Computed values

CsNa2CeCl6 in R3 by r2SCAN meta-GGA -> atomic volume 30.6 Å³ per atom
M'-LuTaO$_4$ by DFT (PBEsol) -> atomic volume 11.8 Å³ per atom [measured: volume = 11.92 Å³/atom (diffraction)]
Ca$_2$Cu$_2$AsSb in P$\bar{6}$m2, #187 by MACE-MPA-0 (machine-learned potential) -> atomic volume 22.0 Å³ per atom
Cd2MnS3 in P63mc, +1% biaxial strain in the (11-20) plane by r2SCAN meta-GGA (remark: not the ground state) -> atomic volume 24.5 Å³ per atom
Ca$_2$Pd$_3$Sn$_2$ in R3m, #160 by r²SCAN+D3(BJ) -> atomic volume 20.9 Å³ per atom
Y$_3$Ru$_2$Au in P4/mmm, #123 by r2SCAN meta-GGA -> atomic volume 20.7 Å³ per atom
HHgOF in Pnma, #62 by SevenNet-l3i5 (machine-learned potential) -> atomic volume 14.0 Å³ per atom [measured: HHgOF (P212121): volume = 12.59 Å³/atom (diffraction)]
TiSiO4 in I-4 by mBEEF -> atomic volume 20.2 Å³ per atom
BaCu$_2$O$_3$ in Cmmm, #65 by MACE-MPA-0 (machine-learned potential) -> atomic volume 15.5 Å³ per atom
Mg3Hg4S5Se2 in R3m by r²SCAN+rVV10 -> atomic volume 25.2 Å³ per atom
Ti$_2$C in P4$_2$/mnm, #136 by MS-B86bl -> atomic volume 13.3 Å³ per atom
TaVSi in Imma, #74 by DFT (PBEsol) -> atomic volume 14.0 Å³ per atom
PtS in R3m, #160 by DFT (PBEsol) -> atomic volume 16.6 Å³ per atom [measured: PtS (P42/mmc): volume = 18.36 Å³/atom (diffraction)]
Sr2CuAl in R3m by OFR2 -> atomic volume 33.4 Å³ per atom
K2RhO2F in P-3m1 by HSE06 hybrid DFT -> atomic volume 13.8 Å³ per atom
SnSiO$_4$ in Cmmm, #65, +3% biaxial strain in the (010) plane by MACE-MPA-0 (machine-learned potential) -> atomic volume 10.8 Å³ per atom